First-principles data

At the PBE level, Ru<sub>4</sub>Ge<sub>3</sub>Si in #146 shows a formation enthalpy of -0.34 eV per atom.
According to PET-OMat-S (machine-learned potential), ZrHfN<sub>2</sub> in #123 has a formation enthalpy of -1.81 eV per atom.
At the LDA level, BN in P-6m2 (-1% biaxial strain in the (0001) plane) shows a theoretical E<sub>g</sub> of 4.21 eV. Experimentally, unstrained BN (P-6m2) has an optical gap of 6.04 eV (deep-UV cryogenic micro-photoluminescence of the exciton).
According to PBE, Zn2P2O7 in C2/m (on the lattice of Zn2V2O7) has a mean NN distance of 1.649 Å and a mean P-site bond distance (CN = 4) of 1.569 Å.
According to PBE+U, ScBi2FeO6 in R3 has a highest spin moment of any atom of 4.241 Bohr magnetons.
At the HSE06 level, ZrTiO<sub>4</sub> in #65 shows a theoretical E<sub>g</sub> of 3.53 eV. Measurements on ZrTiO4 (alloy, Pbcn) find a band gap of 3.65 eV (diffuse reflectance at room temperature).
At the r2SCAN+rVV10 level, a sheet of HfPtS<sub>2</sub>Te<sub>2</sub> (remark: doubtful) shows a density of states within about 0.2 eV of the Fermi energy of 0.265 states/eV per atom.
According to LDA, KRbSn2O3 in R-3m (+1.6% biaxial strain in the (0001) plane, other dimensions held) has a softest optical mode frequency at q = 0 (negative if unstable) of -83.31 1/cm.
At the PET-OMat-S+D3(BJ) (machine-learned potential) level, Mo2SSe2Te in Pm (-3% uniaxial strain along [010]) shows an elastic strain energy of 9.386 meV atom⁻¹ and a uniaxial stress (+ tensile, − compressive) of -5.152 GPa.
According to PBE, Mg6Se5Te in P3m1 has a cell volume per atom of 28.1 Å³/atom.
At the HSEsol level, a sheet of GeS shows an E<sub>vac</sub> − E<sub>VBM</sub> of 4.87 eV.
According to revPBE, BaCuF<sub>4</sub> in #36 has a density of states within about 0.4 eV of the Fermi energy of 0.345 states/eV per atom.
At the PBE level, TbYAl<sub>4</sub> in #191 shows a density of states within about 0.2 eV of the Fermi energy of 1.760 states/eV per atom, a DOS spin polarization near E<sub>F</sub> of -75.88 % and a highest spin moment of any atom of 5.966 Bohr magnetons.
According to LDA, NaNbSeS in P-6m2 (-2.25% uniaxial strain along [0001]) has a mean transverse strain ε<sub>trans</sub> of 0.475 %.
According to PBEsol, Cr<sub>4</sub>NbN<sub>5</sub> in #71 has a magnetic moment per atom of 0.95 μB/atom.
According to LDA, wurtzite CdTe has a formation enthalpy of -0.28 eV per atom. When CdTe (F-43m) is measured, the formation enthalpy is -92.5 kJ/mol (single crystal, 298 K).
At the AM05 level, YPaO<sub>4</sub> in #141 shows a hole effective mass m<sub>h</sub>* harmonically averaged over directions of 1.107 m_0.
At the MACE-MPA-0 (machine-learned potential) level, LaLuSe<sub>3</sub> in #12 (remark: doubtful: it relaxed to a cell whose proportions differ from the given one's by over 8%) shows a softest optical mode frequency at q = 0 (negative if unstable) of 41.08 1/cm.
At the r2SCAN level, L10 TiGa shows a softest optical mode frequency at q = 0 (negative if unstable) of 199.8 1/cm.
At the PET-OMat-S (machine-learned potential) level, GeSc<sub>2</sub>Se<sub>2</sub>Te<sub>2</sub> in #119 ((001)-plane biaxial strain: -0.8%) shows a cell volume per atom of 26.5 Å³/atom.
At the r2SCAN level, MoFe<sub>2</sub>B<sub>4</sub> in #71 (-1.5% uniaxial deformation along [010], cell otherwise fixed) shows a magnetic moment per atom of 0.28 μB/atom.
According to PBEsol, MnCoNiAl in #99 has a formation enthalpy of -0.32 eV per atom.
According to PBEsol, Al<sub>2</sub>AsSb in #115 has a theoretical E<sub>g</sub>^dir of 0.694 eV.
According to PBEsol, Pb3HfZr2O9 in Cmmm (remark: doubtful) has a conduction-band effective mass of 0.29 m_0.